DFT results

## FeOCl [Pmmn]
r2SCANh results
elastic stiffness constant C33: 15.4 GPa
elastic stiffness constant C44: 5.9 GPa
elastic stiffness constant C66: 58.4 GPa

## monoclinic Sr₂CaWO₆
HSE06+D3 results
E_form: -2.95 eV atom⁻¹

## Pb₇O₄(BO₃)Br₃ [C2/c]
HSE06, corrected for spin-orbit coupling results
calculated band gap Eg: 2.78 eV

## CuAl₂O₄ spinel
B3LYP results
E_form: -2.59 eV atom⁻¹
experimental value: formation enthalpy -1823 kJ/mol (298 K)

## rock-salt TmAs, on the r2SCAN structure
HISS results
remark: 4f levels left out
calculated band gap Eg: 0.00 eV

## α-FeP₄
LAK results
E_form: -0.17 eV atom⁻¹

## rock-salt PbSe [Fm3̄m]
PBE0 results
ε_inf: 15.5
experimental value: electronic permittivity 25 (optical frequency)

## Tl₄CdI₆ [P4/mnc]
B3LYP results
remark: it relaxed far from the starting structure
unit-cell edge length a: 9.962 Å
cell length c: 10.215 Å
experimental value: a = 9.232, c = 9.601 Å (293 K, diffraction)